{"compound": "Au4Ag", "space_group": "R-3m", "method": "PBEsol", "lattice constant a [Å]": 2.887, "lattice constant c [Å]": 35.18, "density [g/cm³]": 17.57, "mean distance to the nearest neighbour [Å]": 2.868, "shortest distance between two atoms [Å]": 2.858}
{"compound": "TaTi2Si3C6", "space_group": "P3m1", "method": "PBEsol", "lattice constant a [Å]": 3.186, "lattice constant c [Å]": 16.02}
{"compound": "Mg3O2Se", "space_group": "P-3m1", "system": "P incorporated on the O sublattice, 1 in 8", "method": "PBE", "lattice constant a [Å]": 3.380, "lattice constant c [Å]": 8.522, "mean distance from the doped site to its 6 nearest neighbours [Å]": 2.432, "change in volume per atom [%]": 7.651}
{"compound": "pyrochlore La2Ti2O7", "space_group": "Fd-3m", "system": "Nb incorporated on the Ti sublattice, 1 in 8", "method": "r2SCAN", "lattice constant a [Å]": 10.47, "mean distance from the doped site to its 6 nearest neighbours [Å]": 2.001, "change in volume per atom [%]": 1.206}
{"compound": "ordered Zr0.5Ti0.5Si2", "space_group": "Amm2", "method": "PBEsol", "lattice constant a [Å]": 3.607, "lattice constant b [Å]": 3.593, "lattice constant c [Å]": 14.00}
{"compound": "YRu3B2", "space_group": "P6/mmm", "system": "C incorporated on the B sublattice, 8.33% C", "method": "r2SCAN", "lattice constant a [Å]": 5.484, "lattice constant c [Å]": 3.008, "mean distance from the doped site to its 6 nearest neighbours [Å]": 2.131, "change in volume per atom [%]": -0.320}
{"compound": "O1-NiO2", "space_group": "P-3m1", "system": "Cu substituting for Ni, under -0.5% of biaxial strain in the (0001) plane, 1 in 9", "method": "PBE+D3(BJ)", "lattice constant a [Å]": 2.804, "lattice constant c [Å]": 4.391, "mean distance from the doped site to its 6 nearest neighbours [Å]": 1.929, "change in volume per atom [%]": -0.393}
{"compound": "Ta2Mo2AsP3", "space_group": "Cm", "method": "r2SCAN", "lattice constant a [Å]": 11.82, "lattice constant b [Å]": 3.317, "lattice constant c [Å]": 6.580}
{"compound": "CdZn5S4Se2", "space_group": "P3m1", "system": "Sb incorporated on the Se sublattice (next to 1 Cd and 3 Zn), 1 in 6", "method": "PBE", "lattice constant a [Å]": 3.970, "lattice constant c [Å]": 19.78, "mean distance from the doped site to its 4 nearest neighbours [Å]": 2.625, "change in volume per atom [%]": 1.183}
{"compound": "ordered Sn0.125Si0.875", "space_group": "P-4m2", "system": "P incorporated on the Si sublattice (site 3 of 4), 1 in 28", "method": "PBE", "lattice constant a [Å]": 3.975, "lattice constant c [Å]": 11.10, "mean distance from the doped site to its 4 nearest neighbours [Å]": 2.367, "change in volume per atom [%]": -0.792}
{"compound": "AuGa2", "system": "(111) film, about 14 Å thick", "method": "PBEsol", "lattice constant a [Å]": 4.303, "mean distance to the nearest neighbour [Å]": 2.623, "height between the outermost atoms [Å]": 12.15}
{"compound": "B2 CoFe", "space_group": "Pm-3m", "system": "Ru substituting for Co, 25% Ru", "method": "PBE", "lattice constant a [Å]": 2.887, "mean distance from the doped site to its 8 nearest neighbours [Å]": 2.501, "change in volume per atom [%]": 4.887}
{"compound": "ordered In0.5Ga0.5N", "space_group": "Cm", "system": "Ge incorporated on the Ga sublattice (site 1 of 3), 1 in 9", "method": "PBE", "lattice constant a [Å]": 12.65, "lattice constant b [Å]": 3.387, "lattice constant c [Å]": 8.049, "mean distance from the doped site to its 4 nearest neighbours [Å]": 1.917, "change in volume per atom [%]": 0.449}
{"compound": "Hf2SeTe3", "space_group": "P3m1", "method": "PBE+D3(BJ)", "lattice constant a [Å]": 3.792, "lattice constant c [Å]": 13.42}
{"compound": "C15 Laves phase BaPd2", "space_group": "Fd-3m", "system": "Ag incorporated on the Pd sublattice, 1 in 16", "method": "r2SCAN", "lattice constant a [Å]": 8.043, "mean distance from the doped site to its 6 nearest neighbours [Å]": 2.837, "change in volume per atom [%]": 0.897}
{"compound": "tr3-CaSi2", "lab value": "a = 3.825, c = 15.882 Å (3-layer polytype, powder X-ray diffraction); CaSi2 (C12, R-3m): density = 2.5 g/cm³", "method": "PBEsol", "lattice constant a [Å]": 3.811, "lattice constant c [Å]": 15.69, "density [g/cm³]": 2.430, "mean distance to the nearest neighbour [Å]": 2.624, "shortest distance between two atoms [Å]": 2.405}
{"compound": "LiAlS2", "space_group": "P3m1", "system": "Sn incorporated on the Al sublattice, 1 in 9", "method": "PBEsol", "lattice constant a [Å]": 3.813, "lattice constant c [Å]": 6.413, "mean distance from the doped site to its 4 nearest neighbours [Å]": 2.614, "change in volume per atom [%]": 2.460}
{"compound": "ordered W0.5Mo0.5", "space_group": "Cmmm", "method": "PBE", "lattice constant a [Å]": 3.174, "lattice constant b [Å]": 4.485, "lattice constant c [Å]": 13.46, "density [g/cm³]": 14.54, "mean distance to the nearest neighbour [Å]": 2.743, "shortest distance between two atoms [Å]": 2.739}
{"compound": "RuO2", "space_group": "Pa-3", "lab value": "a = 4.859 Å (time-of-flight neutron powder diffraction)", "method": "PBEsol", "lattice constant a [Å]": 4.817}
{"compound": "Cd6S5Se", "space_group": "Cm", "method": "r2SCAN", "lattice constant a [Å]": 15.47, "lattice constant b [Å]": 4.197, "lattice constant c [Å]": 9.970}
{"compound": "LaFe4P12", "space_group": "Im-3", "system": "Ru substituting for Fe, 25% Ru", "method": "PBEsol", "lattice constant a [Å]": 7.815, "mean distance from the doped site to its 6 nearest neighbours [Å]": 2.329, "change in volume per atom [%]": 2.827}
{"compound": "FeCoPtNi", "space_group": "Pmmm", "system": "Al incorporated on the Co sublattice, 1 in 8", "method": "PBEsol", "lattice constant a [Å]": 3.595, "lattice constant b [Å]": 3.629, "lattice constant c [Å]": 3.682, "mean distance from the doped site to its 12 nearest neighbours [Å]": 2.603, "change in volume per atom [%]": 0.605}
{"compound": "Mo3NbS8", "space_group": "P-6m2", "method": "r2SCAN+D3(BJ)", "lattice constant a [Å]": 3.210, "lattice constant c [Å]": 24.54}
{"compound": "Ba2ScTaO6", "space_group": "Amm2", "method": "PBE", "lattice constant a [Å]": 8.358, "lattice constant b [Å]": 5.859, "lattice constant c [Å]": 5.871}